| compound | symmetry | case | experiment | functional | result |
|---|---|---|---|---|---|
| GeSn5N8 | F-43m, no. 216 | - | - | PET-OMAD-S (machine-learned potential) | G_Hill 107.3 GPa; Young's modulus (Voigt–Reuss–Hill average) 268.7 GPa; elastic stiffness constant C11 281.1 GPa; elastic stiffness constant C12 130.1 GPa; elastic stiffness constant C44 135.9 GPa; polycrystalline Poisson's ratio ν (Hill average) 0.252 |
| Ru4GeSi3 | R3 | - | - | MACE-MPA-0 (machine-learned potential) | G_Hill 107.3 GPa; Young's modulus (Voigt–Reuss–Hill average) 266.2 GPa; elastic stiffness constant C11 341.9 GPa; elastic stiffness constant C12 110.7 GPa; elastic stiffness constant C13 73.43 GPa; elastic stiffness constant C33 341.5 GPa |
| CoPb2Se2Te | P3m1, no. 156 | - | - | MACE-MPA-0 (machine-learned potential) | G_Hill 15.48 GPa; Young's modulus (Voigt–Reuss–Hill average) 41.84 GPa; elastic stiffness constant C11 76.14 GPa; elastic stiffness constant C12 26.72 GPa; elastic stiffness constant C13 41.61 GPa; elastic stiffness constant C33 51.95 GPa |
| CuNiFeCr | P4mm, no. 99 | - | - | MACE-MPA-0 (machine-learned potential) | G_Hill 66.24 GPa; Young's modulus (Voigt–Reuss–Hill average) 175.5 GPa; elastic stiffness constant C11 278.6 GPa; elastic stiffness constant C12 82.70 GPa; elastic stiffness constant C13 134.4 GPa; elastic stiffness constant C33 238.6 GPa |
| In3PAs2 | I-4m2, no. 119 | - | - | SevenNet-l3i5 (machine-learned potential) | G_Hill 24.89 GPa; Young's modulus (Voigt–Reuss–Hill average) 64.07 GPa; elastic stiffness constant C11 85.16 GPa; elastic stiffness constant C12 25.90 GPa; elastic stiffness constant C13 37.70 GPa; elastic stiffness constant C33 78.52 GPa |
| L12 Ag3Au | Pm-3m, no. 221 | - | - | EAM (force field) | G_Hill 34.29 GPa; Young's modulus (Voigt–Reuss–Hill average) 93.41 GPa; elastic stiffness constant C11 137.2 GPa; elastic stiffness constant C12 100.6 GPa; elastic stiffness constant C44 52.18 GPa; polycrystalline Poisson's ratio ν (Hill average) 0.362 |
| Ni6PtMn | P4/mmm, no. 123 | - | - | PET-OMat-S (machine-learned potential) | G_Hill 85.02 GPa; Young's modulus (Voigt–Reuss–Hill average) 220.9 GPa; elastic stiffness constant C11 251.3 GPa; elastic stiffness constant C12 154.6 GPa; elastic stiffness constant C13 146.5 GPa; elastic stiffness constant C33 250.6 GPa |
| SnSi4C5 | I-4m2, no. 119 | - | - | PET-MAD-S 1.6 (machine-learned potential) | G_Hill 151.7 GPa; Young's modulus (Voigt–Reuss–Hill average) 361.1 GPa; elastic stiffness constant C11 440.7 GPa; elastic stiffness constant C12 22.39 GPa; elastic stiffness constant C13 122.4 GPa; elastic stiffness constant C33 332.7 GPa |
| tetragonal HfO2 | - | - | HfO2 (P21/c): shear modulus 109.2 GPa (powder, sonic resonance at room temperature); HfO2 (phase not stated): Young's modulus 220 GPa | PET-OMAD-S+D3(BJ) (machine-learned potential) | G_Hill 87.18 GPa; Young's modulus (Voigt–Reuss–Hill average) 227.9 GPa; elastic stiffness constant C11 396.1 GPa; elastic stiffness constant C12 226.9 GPa; elastic stiffness constant C13 64.44 GPa; elastic stiffness constant C33 321.3 GPa |
| PtCo3Si4 | R3, no. 146 | - | - | PET-OMat-S (machine-learned potential) | G_Hill 75.09 GPa; Young's modulus (Voigt–Reuss–Hill average) 200.9 GPa; elastic stiffness constant C11 306.3 GPa; elastic stiffness constant C12 154.4 GPa; elastic stiffness constant C13 146.4 GPa; elastic stiffness constant C33 348.3 GPa |
| Hg2AsI | R3m, no. 160 | - | - | PET-MAD-S 1.6 (machine-learned potential) | G_Hill 7.62 GPa; Young's modulus (Voigt–Reuss–Hill average) 20.89 GPa; elastic stiffness constant C11 54.23 GPa; elastic stiffness constant C12 31.42 GPa; elastic stiffness constant C13 10.13 GPa; elastic stiffness constant C33 39.95 GPa |
| In2PAs | R3m, no. 160 | - | - | DFT (PBE) | G_Hill 27.30 GPa; Young's modulus (Voigt–Reuss–Hill average) 69.99 GPa; elastic stiffness constant C11 94.93 GPa; elastic stiffness constant C12 36.46 GPa; elastic stiffness constant C13 28.80 GPa; elastic stiffness constant C33 103.6 GPa |
| 2H-InCuO2 | P63/mmc, no. 194 | - | - | MACE-MPA-0 (machine-learned potential) | G_Hill 32.05 GPa; Young's modulus (Voigt–Reuss–Hill average) 87.56 GPa; elastic stiffness constant C11 146.4 GPa; elastic stiffness constant C12 64.35 GPa; elastic stiffness constant C13 83.58 GPa; elastic stiffness constant C33 278.1 GPa |
| Al3PAs2 | Cm | - | - | GFN1-xTB (tight binding) | G_Hill 31.74 GPa; Young's modulus (Voigt–Reuss–Hill average) 82.46 GPa; Γ-point frequency of the computational cell's topmost phonon branch 404.4 cm^-1; energy relative to the Imm2 ordering 0.641 meV atom⁻¹; polycrystalline Poisson's ratio ν (Hill average) 0.299; empirical-model Hv 4.793 GPa |
| FePd2Co | P2/m, no. 10 | - | - | EAM (force field) | G_Hill 58.03 GPa; Young's modulus (Voigt–Reuss–Hill average) 157.6 GPa; polycrystalline Poisson's ratio ν (Hill average) 0.358; isotropic aggregate V_P 5.054 km/s; isotropic aggregate V_S 2.377 km/s; θ_D from the mean sound velocity 336.6 K |
| Mg2AsBr | R3m, no. 160 | - | - | MACE-MPA-0 (machine-learned potential) | G_Hill 10.42 GPa; Young's modulus (Voigt–Reuss–Hill average) 28.04 GPa; elastic stiffness constant C11 61.99 GPa; elastic stiffness constant C12 35.75 GPa; elastic stiffness constant C13 11.69 GPa; elastic stiffness constant C33 43.34 GPa |
| V3HfC4 | C2/m, no. 12 | - | - | PET-OMat-S (machine-learned potential) | G_Hill 163.3 GPa; Young's modulus (Voigt–Reuss–Hill average) 404.4 GPa; polycrystalline Poisson's ratio ν (Hill average) 0.238; isotropic aggregate V_P 7.731 km/s; isotropic aggregate V_S 4.532 km/s; θ_D from the mean sound velocity 696.6 K |
| β-HgS | F-43m, no. 216 | - | C11 81.3 GPa (cubic), C12 62.2 GPa (cubic), C44 26.4 GPa (β, 300 K) | revPBE | G_Hill 15.50 GPa; Young's modulus (Voigt–Reuss–Hill average) 41.70 GPa; elastic stiffness constant C11 55.61 GPa; elastic stiffness constant C12 39.57 GPa; elastic stiffness constant C44 24.04 GPa; polycrystalline Poisson's ratio ν (Hill average) 0.345 |
| Cd2SeTe | P3m1, no. 156 | - | - | Stillinger-Weber (force field) | G_Hill 24.31 GPa; Young's modulus (Voigt–Reuss–Hill average) 62.29 GPa; elastic stiffness constant C11 80.78 GPa; elastic stiffness constant C12 32.24 GPa; elastic stiffness constant C13 28.68 GPa; elastic stiffness constant C33 86.09 GPa |
| Sn5PbBa4O15 | P4/mmm, no. 123 | - | - | MACE-MPA-0 (machine-learned potential) | G_Hill 81.75 GPa; Young's modulus (Voigt–Reuss–Hill average) 204.0 GPa; elastic stiffness constant C11 244.9 GPa; elastic stiffness constant C12 79.71 GPa; elastic stiffness constant C13 78.68 GPa; elastic stiffness constant C33 248.2 GPa |
| SnCaO2S | P4/mmm, no. 123 | on the lattice of CaTiO2S | - | MACE-MPA-0 (machine-learned potential) | G_Hill 73.07 GPa; Young's modulus (Voigt–Reuss–Hill average) 195.2 GPa; elastic stiffness constant C11 448.4 GPa; elastic stiffness constant C12 185.7 GPa; elastic stiffness constant C13 87.34 GPa; elastic stiffness constant C33 263.9 GPa |
| WSiC2 | P-4m2, no. 115 | - | - | MACE-MPA-0 (machine-learned potential) | G_Hill 69.54 GPa; Young's modulus (Voigt–Reuss–Hill average) 186.8 GPa; elastic stiffness constant C11 306.9 GPa; elastic stiffness constant C12 115.0 GPa; elastic stiffness constant C13 156.9 GPa; elastic stiffness constant C33 323.6 GPa |
| WMoTe4 | P-6m2 | - | - | rev-vdW-DF2 | G_Hill 32.10 GPa; Young's modulus (Voigt–Reuss–Hill average) 76.06 GPa; elastic stiffness constant C11 129.8 GPa; elastic stiffness constant C12 28.40 GPa; elastic stiffness constant C13 11.83 GPa |
| WZ GaAs | - | - | GaAs (F-43m): Young's modulus 119 GPa (single crystal), Knoop hardness 7.5 GPa; GaAs (phase not stated): shear modulus 46.6 GPa (isotropic average); GaAs (sphalerite, F-43m): Poisson's ratio 0.29 | DFT (PBEsol) | G_Hill 42.80 GPa; Young's modulus (Voigt–Reuss–Hill average) 106.5 GPa; energy difference ΔE with respect to the zincblende phase 11.48 meV atom⁻¹; polycrystalline Poisson's ratio ν (Hill average) 0.245; empirical-model Hv 6.462 GPa |